Sn<sub>3</sub>Ge<sub>2</sub>SiN<sub>8</sub> (C2/m, no. 12), neutral Si<sub>Sn</sub> defect (6-fold site), 28-atom simulation cell
functional: HSE06@PBE
computed widest gap near the Fermi level: 2.308 eV
computed gap between filled and empty levels: 2.308 eV

BaPbZr2O6 (Pmm2)
functional: PW91
computed widest gap near the Fermi level: 3.241 eV
computed gap between filled and empty levels: 3.241 eV

copper tungsten sulfide, As<sub>S</sub> defect in a sheet, 6.25% As doping
functional: HSE03
computed widest gap near the Fermi level: 1.150 eV
computed gap between filled and empty levels: 0.796 eV
net spin moment of the cell: 1 μB
largest spin moment on one atom: 0.253 μB

MgGeO3 (R32), neutral O vacancy (next to 2 Ge and 2 Mg), 40-atom cell
functional: PBEsol
computed widest gap near the Fermi level: 1.605 eV
computed gap between filled and empty levels: 1.466 eV
lab value: undoped MgGeO3 (Pbca): optical gap = 5.68 eV (polycrystal, 295 K, diffuse reflectance)

Cd<sub>3</sub>ZnSe<sub>4</sub> (P3m1, no. 156), In<sub>Cd</sub> defect (site 1 of 3), 1 of 12 replaced
functional: PBEsol
computed widest gap near the Fermi level: 0.431 eV
computed gap between filled and empty levels: 0.000 eV

Mg<sub>3</sub>Zn<sub>2</sub>O<sub>5</sub> (R-3m, no. 166), neutral Va<sub>Mg</sub> defect (site 2 of 2), 40-atom simulation cell
functional: HSE03
computed widest gap near the Fermi level: 3.712 eV
computed gap between filled and empty levels: 0.000 eV
net spin moment of the cell: 2 μB
largest spin moment on one atom: 0.309 μB

InGaAl₂N₄ (Cm)
functional: PBE0
computed widest gap near the Fermi level: 3.692 eV
computed gap between filled and empty levels: 3.692 eV

Ba₂Sr₂MoRuO₈ (Amm2, No. 38)
functional: HSE03
computed widest gap near the Fermi level: 0.589 eV
computed gap between filled and empty levels: 0.589 eV

LiInO2 (I41/amd)
functional: optB88-vdW
computed widest gap near the Fermi level: 1.988 eV
computed gap between filled and empty levels: 1.988 eV
lab value: optical gap = 4.0 eV (from a Tauc plot, at an unstated temperature, by diffuse reflectance, on a powder)

SnGeO<sub>2</sub> (P4/nmm, no. 129), neutral Va<sub>Sn</sub> defect, 32-atom simulation cell
functional: B3LYP
computed widest gap near the Fermi level: 1.993 eV
computed gap between filled and empty levels: 0.373 eV

Sb<sub>6</sub>SeTe<sub>8</sub> (P1, no. 1), neutral Va<sub>Sb</sub> defect (site 1 of 6), 30-atom simulation cell
functional: PBE+D3(BJ)
computed widest gap near the Fermi level: 0.507 eV
computed gap between filled and empty levels: 0.000 eV

Sn<sub>2</sub>PtS<sub>4</sub>Se<sub>2</sub> (P-3m1, no. 164)
functional: r²SCAN+rVV10
computed widest gap near the Fermi level: 0.573 eV
computed gap between filled and empty levels: 0.573 eV

WSSe, Br<sub>S</sub> defect in a sheet, 1 of 12 replaced
functional: revTPSS
computed widest gap near the Fermi level: 1.617 eV
computed gap between filled and empty levels: 0.000 eV

α-bismuth triborate (C2, no. 5), neutral Va<sub>O</sub> defect (site 2 of 3), 30-atom simulation cell
functional: r2SCAN
computed widest gap near the Fermi level: 3.312 eV
computed gap between filled and empty levels: 3.312 eV
lab value: undoped BiB3O6 (C2): band gap = 4.55 eV (single crystal)

MgCd<sub>2</sub>ZnTe<sub>4</sub> (Amm2, no. 38), Sb<sub>Te</sub> defect (next to 2 Cd, 1 Mg and 1 Zn), 1 of 16 replaced
functional: r²SCAN+D3(BJ)
computed widest gap near the Fermi level: 1.307 eV
computed gap between filled and empty levels: 0.000 eV

Sn<sub>2</sub>Si<sub>3</sub>Ge<sub>5</sub> (I-4m2, no. 119), Al<sub>Si</sub> defect (site 2 of 2), 1 of 9 replaced
functional: r2SCAN
computed widest gap near the Fermi level: 0.224 eV
computed gap between filled and empty levels: 0.000 eV

W4Se7Te (Cm)
functional: HSE06
computed widest gap near the Fermi level: 1.312 eV
computed gap between filled and empty levels: 1.312 eV

Ga<sub>2</sub>AlAs<sub>3</sub> (P6<sub>3</sub>mc, no. 186)
functional: HSE06@PBE
computed widest gap near the Fermi level: 1.511 eV
computed gap between filled and empty levels: 1.511 eV

W<sub>2</sub>S<sub>2</sub>SeTe (P3m1, no. 156)
functional: LDA
computed widest gap near the Fermi level: 0.549 eV
computed gap between filled and empty levels: 0.549 eV

Sn<sub>3</sub>Si<sub>3</sub>N<sub>8</sub> (Pm, no. 6), B<sub>Si</sub> defect (site 1 of 3), 1 of 6 replaced
functional: HSEsol
computed widest gap near the Fermi level: 1.916 eV
computed gap between filled and empty levels: 0.076 eV
net spin moment of the cell: 0.998 μB
largest spin moment on one atom: 0.423 μB

K<sub>3</sub>NaS<sub>2</sub>O<sub>8</sub> (P-3m1, no. 164)
functional: HSE06@PBE
computed widest gap near the Fermi level: 7.434 eV
computed gap between filled and empty levels: 7.434 eV

Li<sub>2</sub>TaNbO<sub>6</sub> (R3, no. 146)
functional: PBEsol
computed widest gap near the Fermi level: 3.450 eV
computed gap between filled and empty levels: 3.450 eV

GaAl2As3 (Imm2), P substituting for As (next to 2 Al and 2 Ga), 1 in 15
functional: HSE06@PBE
computed widest gap near the Fermi level: 2.079 eV
computed gap between filled and empty levels: 2.079 eV

Cd<sub>2</sub>STe (P-4m2, no. 115), As<sub>Te</sub> defect, 1 of 8 replaced
functional: LAK
computed widest gap near the Fermi level: 0.975 eV
computed gap between filled and empty levels: 0.000 eV